{"formula": "zinc-blende ZnTe", "case": "(001)-plane biaxial strain: -3.6%", "xc": "Stillinger-Weber (force field)", "mean atomic volume [Å³ per atom]": 27.5, "lab value": "unstrained ZnTe (F-43m): volume = 28.22 Å³/atom (diffraction)"}
{"formula": "cubic GaAs", "xc": "PET-MAD-S 1.6 (machine-learned potential)", "mean atomic volume [Å³ per atom]": 22.8, "lab value": "volume = 22.59 Å³/atom (diffraction)"}
{"formula": "CaC2-type BaO2", "xc": "PET-OMat-S+D3(BJ) (machine-learned potential)", "mean atomic volume [Å³ per atom]": 16.9, "lab value": "volume = 16.52 Å³/atom (diffraction)"}
{"formula": "tetragonal Hf-Au compound Hf2Au", "sg": "#139", "case": "(001)-plane biaxial strain: +1.6%", "xc": "PBEsol", "mean atomic volume [Å³ per atom]": 20.0, "lab value": "unstrained Hf2Au (I4/mmm): volume = 20.19 Å³/atom (diffraction)"}